Simulation summary

PBEsol run on AuC12, nanosheet finished: DOS within ~0.2 eV of EF = 0.097 states/eV per atom
TPSS run on GePH6F, nanosheet finished: effective mass of electrons = 0.63 mₑ
PBEsol run on TiZrCa2O6 [I4/m] finished: theoretical min. direct gap = 2.930 eV
LDA run on Ge2PBr, sheet, +1.2% uniaxial strain along a shortest lattice vector finished: effective mass of electrons = 0.17 mₑ
LDA run on Al2Ga2InSb5 [Cm] finished: average volume per atom = 29.5 Å³ per atom
PBEsol run on Hf4CN [I-4m2], -0.75% biaxial strain in the (001) plane (remark: doubtful) finished: strain energy per atom = 2.484 meV atom⁻¹
r2SCAN run on BiTiO3 [Pm-3m] finished: DOS within ~0.2 eV of EF = 0.444 states/eV per atom, spin polarisation near the Fermi level = 14.20 %, max. atomic spin moment ms = 0.203 μ_B
PBE run on SnMgLa2O6 [Fm-3m], 10 GPa finished: cell parameter a = 7.886 Å, crystal density = 7.000 g cm⁻³, average nearest-neighbor distance = 2.119 Å, mean Mg-site bond distance (CN = 6) = 1.945 Å
r2SCAN run on Ge2CO6 [C2] finished: mh* (harmonic average over directions) = 3.585 mₑ
LAK run on FeNi [Pm-3m], 2.5 GPa finished: average volume per atom = 11.9 Å³ per atom [experimental value: FeNi (P4/mmm) at ambient pressure: volume 11.49 Å³/atom (diffraction)]
PET-OMat-S (machine-learned potential) run on TaNb4N5 [I4/mmm] finished: lowest optical phonon frequency at Γ (imaginary shown as negative) = 34.95 1/cm
PET-MAD-S 1.6 (machine-learned potential) run on NbTaCN [R-3m], R-3m ordering, 12% unlike pairs finished: enthalpy of formation = -0.97 eV/atom